{"formula": "C11b Cr2Al", "sg": "I4/mmm", "case": "Ca substituting for Cr, 1 in 18", "xc": "HSEsol", "density of states within about 0.4 eV of the Fermi energy [states/eV per atom]": 0.432}
{"formula": "β-zirconium monosilicide", "case": "Pt on the Si site (PtSi), 1 in every 12 substituted", "xc": "DFT-PBEsol", "density of states within about 0.4 eV of the Fermi energy [states/eV per atom]": 0.441}
{"formula": "orthorhombic Au-Cu-Sn compound AuCu₄Sn₃", "sg": "Pmm2", "case": "Pt on the Au site (PtAu), 1 in every 4 substituted", "xc": "SOGGA", "density of states within about 0.4 eV of the Fermi energy [states/eV per atom]": 0.420}
{"formula": "orthorhombic Ta-Pt compound Ta₈Pt", "sg": "Fmmm", "case": "Zr on the Ta site (ZrTa) (next to 8 Ta), 1 in every 32 substituted", "xc": "DFT-HSE06", "density of states within about 0.4 eV of the Fermi energy [states/eV per atom]": 0.709}
{"formula": "trigonal Zr-Pt-Au-Al compound Zr₃Pt₂AuAl₃", "sg": "P31m", "xc": "optB88-vdW", "density of states within about 0.4 eV of the Fermi energy [states/eV per atom]": 0.549}
{"formula": "Cu2Sb-type manganese aluminum germanide", "experiment": "ordered moment 1.4 μB (powder, for Mn, neutron diffraction)", "xc": "DFT (LDA)", "density of states within about 0.4 eV of the Fermi energy [states/eV per atom]": 0.595, "spin polarisation near the Fermi level [%]": -24.92, "maximum local spin moment [Bohr magnetons]": 2.132}
{"formula": "MgPtP", "sg": "Pmc21", "xc": "DFT-HSE06", "density of states within about 0.4 eV of the Fermi energy [states/eV per atom]": 0.145}
{"formula": "trigonal La-Pd-Tl compound LaPdTl", "sg": "P31m", "xc": "DFT-HSE06", "density of states within about 0.4 eV of the Fermi energy [states/eV per atom]": 0.538}